DFT results

* InGa3Al2N6 (No. 156), -2.25% equibiaxial strain in (0001), other strain components zero: GGA-PBEsol avg. NN distance r_NN 1.912 Å, minimum distance from N to its nearest neighbors 1.850 Å, first-shell N bond distance (max.) 2.143 Å
* Fe3Ni5Zn2 (No. 123), [100]–[001] shear strain: +4.5%: MACE-MPA-0 (machine-learned potential) strain energy per atom 8.085 meV per atom, shear stress σ_s 4.883 GPa
* MgHg2N2 (P-3m1): GGA-PBE lattice constant a 3.434 Å, c-axis length 7.192 Å, calculated density 10.25 g/cm^3, avg. NN distance r_NN 2.323 Å, d_min(Hg–any atom) 2.384 Å
* Mg4VN4 (No. 215), +2.4% equibiaxial strain in (001), other strain components zero: GGA-PBEsol avg. NN distance r_NN 2.077 Å, minimum distance from N to its nearest neighbors 2.026 Å, first-shell N bond distance (max.) 2.177 Å
* VWGe2Si2 (No. 123): optB86b-vdW computed energy band gap 0.00 eV
* brookite titanium(IV) oxide, ε = +3% along [010], all other strain components zero: GFN1-xTB (tight binding) computed energy band gap 2.04 eV [measured: unstrained TiO2 (brookite, Pbca): band gap = 3.2 eV (direct)]
* BAl3As4 (No. 38), ordered Imm2 structure: HSE06@PBE computed energy band gap 1.16 eV
* CoPd3Si4 (No. 6): PET-OMat-S (machine-learned potential) K_0 153 GPa
* ordered PbS0.5Se0.5 (No. 129), [100]–[001] shear strain: +2.25%: LDA lowest ω_opt(Γ) (< 0 if imaginary) 27.65 cm⁻¹
* ordered Ge1.5Si1.5N4 (No. 9): r²SCAN directionally averaged hole effective mass (harmonic mean) 1.415 m_e
* MgAuAl (No. 216): GGA-PBEsol density of electronic states g(E) within roughly 0.2 eV on either side of the Fermi level 0.409 states/eV per atom, average v_F 10.07 10⁵ m/s
* Ce2GaSb4As (I4mm), -2.4% biaxial strain in the (001) plane: r²SCAN volume 24.4 Å³ per atom
* Ag5PS4Cl2 (No. 38): GLLB-SC CBM effective mass 0.25 m_e
* Ti2Sn3O10 (P-421m): rigid-ion Morse (force field) θ_D from elastic constants 666.9 K
* fergusonite yttrium orthoniobate, ε = +2.25% along [001], all other strain components zero: HSE06@PBE computed energy band gap 5.58 eV [measured: unstrained YNbO4 (C2/c): band gap = 4.1 eV (powder, absorption edge and luminescence excitation)]
* R8 Si (R-3): PW91 energy with respect to the hexagonal diamond structure 155.4 meV per atom